We ran rSCAN on a sheet of NbSSe and found that its N(E) within ~0.2 eV of EF is 0.918 states/eV per atom.
When HfCoSiGe (Pm) is calculated with PBE, the N(E) within ~0.2 eV of EF is 0.510 states/eV per atom.
When dhcp cobalt is calculated with PBEsol, the unit-cell edge length a is 2.451 angstrom, the length of lattice vector c is 7.950 angstrom, the D_calc is 9.460 g/cm^3 and the mean nearest-neighbor separation is 2.440 angstrom. Measurements on Co (α, hexagonal, P63/mmc) find a density of 8.9 g/cm³.
When Pb2CGe (P-4m2) is calculated with PW91 (remark: doubtful: it includes the strain energy of another functional's geometry), the heat of formation is 1.0 eV/atom.
When InAu2Sb3 (P3m1) is calculated with PET-OMAD-S (machine-learned potential), the shear modulus (VRH average) is 5.62 GPa, the E_VRH is 16.33 GPa, the c11 is 75.28 GPa, the c12 is 59.72 GPa, the c13 is 45.20 GPa and the c33 is 64.83 GPa.
When wurtzite CdSe (P63mc) is calculated with WC, the calculated bandgap energy is 0.4 eV. In experiments on it, the band gap is 1.75 eV (298 K).
When TaVN2 (P-6) (-0.75% uniaxial strain along [0001]) is calculated with PBE, the strain energy per atom is 1.199 meV atom⁻¹ and the applied uniaxial stress (σ > 0 for tension) is -4.480 GPa.
We ran PET-OMAD-S+D3(BJ) (machine-learned potential) on Al4TeSe2S (P3m1) (+1.5% shear strain between [1-100] and [0001]) and found that its strain energy per atom is 0.142 meV atom⁻¹ and its shear component of the stress tensor is 0.151 GPa.
We ran HSE06 on Ga3PAsSb (Imm2) and found that its calculated minimum direct band gap is 1.261 eV.
We ran LDA on MgO (Fm-3m) (+4.5% biaxial strain in the (111) plane) and found that its cell volume per atom is 10 Å³/atom. When unstrained MgO (Fm-3m) is measured, the volume is 9.34 Å³/atom (diffraction).
We ran PBE on Rh (Fm-3m) and found that its cell volume per atom is 14 Å³/atom. In the lab, it shows a volume of 13.75 Å³/atom (diffraction).
When Sc2CuSiN4 (P-6m2) is calculated with PET-OMat-S (machine-learned potential), the cell volume per atom is 12 Å³/atom.
We ran PET-OMAD-S (machine-learned potential) on Pt3In2 (P63/mmc) (-2.25% uniaxial strain along [0001], other dimensions held) and found that its strain energy per atom is 5.748 meV atom⁻¹ and its applied uniaxial stress (σ > 0 for tension) is -4.658 GPa.
When Sr2HfRuO6 (P4/mmm) is calculated with PBE, the N(E) within ~0.2 eV of EF is 0.468 states/eV per atom and the highest spin moment of any atom is 0.000 Bohr magnetons.
When CSi3O8 (C2/m) is calculated with AM05, the calculated bandgap energy is 3.1 eV.
We ran PBE on half-Heusler MgCuBi and found that its cell volume per atom is 23 Å³/atom.
When a 2D sheet of MoTe2 (molybdenum ditelluride) (+1.6% uniaxial strain in its plane, at right angles to a shortest lattice vector, other dimensions held) is calculated with PBEsol, the mean nearest-neighbor separation is 2.708 angstrom, the geometric thickness (center to center of the outermost atoms) is 3.590 angstrom, the minimum first-shell coordination distance d_min of Mo is 2.708 angstrom and the longest Mo bond length in the first coordination shell is 2.717 angstrom.
We ran MACE-MPA-0 (machine-learned potential) on HfSnSi2O8 (I-4m2) (+3% biaxial strain in the (110) plane, other dimensions held) and found that its strain energy per atom is 28.70 meV atom⁻¹ and its average in-plane normal stress (+ tensile, − compressive) is 13.11 GPa.
We ran PBE on ScAlN2 (C2/m) (+0.8% biaxial strain in the (010) plane) and found that its calculated minimum direct band gap is 1.704 eV.
When rock-salt rubidium chloride is calculated with HSE06, the calculated minimum direct band gap is 6.391 eV. As measured, RbCl (Fm-3m) has a band gap of 8.2 eV (NaCl type).
We ran r²SCAN on a 2D sheet of ScInSe2Te (remark: doubtful) and found that its EA is 4.7 eV.
We ran WC on Cd2SnGeO6 (R3) (remark: doubtful: it includes the strain energy of another functional's geometry) and found that its heat of formation is -1.5 eV/atom.
When WMo3 (P2/m) (-2.4% uniaxial strain along [001]) is calculated with r²SCAN, the N(E) within ~0.2 eV of EF is 0.518 states/eV per atom, the ⟨vF⟩ is 7.595 10⁵ m/s and the applied uniaxial stress (σ > 0 for tension) is -9.100 GPa.
We ran PBE on HfZrN2 (P-6m2) and found that its unit-cell edge length a is 3.171 angstrom, its length of lattice vector c is 5.469 angstrom, its D_calc is 10.38 g/cm^3 and its mean nearest-neighbor separation is 2.278 angstrom.